DFT results

Calculations on trigonal CsZnBiF6 (space group P312, no. 149) with PET-MAD-S 1.6 (machine-learned potential) yield an average volume per atom of 20.9 A^3/atom.

Calculations on V2TaIr (space group P42/mmc) with HSEsol yield an average volume per atom of 14.3 A^3/atom.

Calculations on tetragonal Fe6ZnGe (space group P4/mmm, no. 123) (-0.8% isotropic strain within the (001) plane) with DFT-PBEsol yield a net magnetic moment μ of 1.72 μ_B/atom.

With r2SCAN+rVV10, we obtain for ottemannite Sn2S3 (space group Pnma) (-1.5% biaxial strain in the (001) plane) an average volume per atom of 23.4 A^3/atom. When unstrained Sn2S3 (Pnma) is measured, the volume is 23.28 Å³/atom (diffraction).

With PBEsol+SOC, we obtain for tetragonal CeCuOTe (space group P4/nmm, no. 129) a computed band gap of 0.00 eV.

With GFN1-xTB (tight binding), we obtain for trigonal TiPt2S2Se4 (space group P3m1, no. 156) (pressurized to 1 GPa) (remark: doubtful: it relaxed to a cell whose proportions differ from the given one's by over 8%) a lowest optical-branch frequency at the BZ center (negative for an imaginary mode) of -49.28 cm⁻¹.

With MACE-MPA-0 (machine-learned potential), we obtain for orthorhombic Hf2Sn (space group Fmmm, no. 69) a highest phonon frequency at q = 0 for the cell used in the calculation of 120.2 cm⁻¹.

With DFT-HSE06, we obtain for trigonal CdZn5S4Se2 (space group P3m1, no. 156) a computed band gap of 1.86 eV.

Calculations on 2H-vanadium disulfide (space group P63/mmc, no. 194) with DFT-PBEsol yield a computed band gap of 0.00 eV.

Calculations on tetragonal Fe3N2 (space group I4/mmm, no. 139) with DFT-r2SCAN (remark: not the ground state) yield a unit-cell parameter a of 2.910 Å.

Calculations on tetragonal BaPd2P4 (space group I4/mmm, no. 139) with MACE-MPA-0 (machine-learned potential) yield a ΔE_f of -0.69 eV per atom.

With DFT-HSE06, we obtain for cubic Ba2TiSnSe6 (space group Fm-3m, no. 225) an average volume per atom of 27.6 A^3/atom.

Calculations on tetragonal PtAu (space group P4/mmm, no. 123) (m/n superlattice, m = 1, n = 1) with DFT-r2SCAN yield a ρλ product along [001] of 9.762 10⁻¹⁶ Ω m².

Calculations on trigonal GaSiIO6 (space group P312, no. 149) with SevenNet-l3i5 (machine-learned potential) (remark: without LO-TO splitting) yield a top zone-centre optical mode of 632 cm⁻¹.

Calculations on corundum-type vanadium sesquioxide with DFT-HSE06 (remark: doubtful) yield a computed band gap of 1.10 eV. When V2O3 (phase not stated) is measured, the band gap is 0.66 eV (low-temperature insulating phase).

Calculations on rhombohedral ordered Ge0.625Sn0.375 (space group R3m, no. 160) with TPSS (remark: doubtful: it includes the strain energy of another functional's geometry) yield a ΔE_f of 0.04 eV per atom.

With DFT-PBEsol, we obtain for rhombohedral mercury(II) cyanamide (space group R-3m, no. 166) a G_H of 12.03 GPa, a Hill-averaged Young's modulus of 34.53 GPa, a Hill-averaged Poisson ratio of 0.435, a longitudinal sound velocity v_l (polycrystalline) of 3.832 km/s, a transverse sound velocity v_t of the polycrystalline aggregate of 1.296 km/s and an elastic Debye temperature θ_D of 182.3 K.

Calculations on B2 ZrRu with WC yield a density of states within about 0.4 eV of the Fermi energy of 0.383 states/eV per atom.

With DFT (LDA), we obtain for trigonal cadmium sulfide (space group P3221, no. 154) (same cell size and shape as HgS) (remark: doubtful: the gap is so narrow that the bands may be crossed or inverted) a computed lowest direct bandgap of 0.259 eV. Experimentally, unstrained CdS (hexagonal (wurtzite), P63mc) has a band gap of 2.44 eV (powder, UV-Vis diffuse reflectance).

Calculations on rhombohedral InSiP (space group R3m, no. 160) with DFT-PBEsol yield a bulk modulus B of 72 GPa.

With DFT-HSE06, we obtain for orthorhombic BaMg2SeS2 (space group Immm, no. 71) (+1.5% [001] uniaxial strain) a computed lowest direct bandgap of 2.766 eV.

Calculations on monoclinic Al2Si2AsP (space group Cm, no. 8) with SOGGA (remark: doubtful) yield a ⟨ε_∞⟩ of 10.91 and a long-wavelength index of refraction (isotropic average) of 3.304.

With DFT-r2SCAN, we obtain for CaPo (space group Fm-3m) a static dielectric constant κ of 12.6.

With DFT-r2SCAN, we obtain for orthorhombic Mg3TaN3 (space group Cmcm, no. 63) an average volume per atom of 13.1 A^3/atom.

With DFT-HSE06, we obtain for MnP-type palladium monosilicide (space group Pnma, no. 62) (-2% isotropic strain within the (001) plane) a computed band gap of 0.00 eV. Experiment gives unstrained PdSi (B31, Pnma) a band gap of 0 eV (a metal, no gap).

Calculations on monoclinic ThSe2Cl2 (space group C2/m, no. 12) (-1.5% isotropic strain within the (001) plane) with HSE06+D3(BJ) yield an average volume per atom of 27.5 A^3/atom.

Calculations on trigonal Sn4Zn2SeTe5 (space group P3m1, no. 156) with DFT-PBEsol yield a computed band gap of 0.00 eV.

Calculations on tetragonal NbTi2Mo5 (space group I4/mmm, no. 139) with WC yield a density of states within about 0.2 eV of the Fermi energy of 1.057 states/eV per atom.

Calculations on MgZn4SSe4 (space group R3m) (at 4.5 GPa) with DFT-PBEsol yield a lowest optical-branch frequency at the BZ center (negative for an imaginary mode) of 27.70 cm⁻¹, a ⟨ε_∞⟩ of 6.525, a long-wavelength index of refraction (isotropic average) of 2.554 and an optical anisotropy Δn (n_e − n_o) of -0.030.

With DFT-r2SCAN, we obtain for Hf2CuIn (space group P4/mmm) a density of states within about 0.2 eV of the Fermi energy of 0.637 states/eV per atom, an average electron speed at the Fermi level of 3.289 10⁵ m/s, an unscreened plasma energy averaged over polarisation directions of 3.617 eV, an intraband plasma energy for polarisation parallel to the basal plane of 3.776 eV, a c-axis Drude plasma frequency of 3.275 eV and a directionally averaged resistivity–mean free path product of 16.35 10⁻¹⁶ Ω m².

With optB86b-vdW, we obtain for tetragonal BaCoCu2O4 (space group P4/mmm, no. 123) a density of states within about 0.2 eV of the Fermi energy of 0.744 states/eV per atom, a near-E_F spin polarization of -77.62 % and a maximum atom-resolved spin moment of 1.358 μ_B.

With TASK, we obtain for monoclinic PdSiS4 (space group C2/m, no. 12) a directionally averaged hole effective mass (harmonic mean) of 0.956 mₑ.